DFT results

Experimentally, SiO2 (P3221) at ambient pressure has a volume of 13.03 Å³/atom (diffraction). With PBEsol, we obtain for SiO2 (space group I4/mmm) (at 6 GPa) an average volume per atom of 17 Å^3/atom.

As measured, Ge (Fd-3m) has a volume of 22.63 Å³/atom (diffraction). With r²SCAN, we obtain for hexagonal germanium (space group P63/mmc) an average volume per atom of 19 Å^3/atom.

With PBEsol, we obtain for Ru3Sb4 (space group C2/m) (+1.5% uniaxial strain along [010]) an average volume per atom of 20 Å^3/atom.

When unstrained ZnS (10-layer polytype, P63mc) is measured, the volume is 19.76 Å³/atom (diffraction). With Stillinger-Weber (force field), we obtain for 10H-ZnS (space group P63mc) (-2.4% uniaxial strain along [0001]) an average volume per atom of 20 Å^3/atom.

Calculations on CdSnSe2 (space group P4mm) with rVV10 yield an average volume per atom of 29 Å^3/atom.

Calculations on orthorhombic La2BiAl3S9 (space group Cmmm) (at a pressure of 6 GPa) with MACE-MPA-0 (machine-learned potential) yield an average volume per atom of 19 Å^3/atom.

Calculations on hexagonal Ga3NSe3 (space group P-62m) with PET-OMat-S+D3(BJ) (machine-learned potential) yield an average volume per atom of 27 Å^3/atom.

Calculations on rhombohedral PbGeBr2I2 (space group R-3m) with rev-vdW-DF2 yield an average volume per atom of 36 Å^3/atom.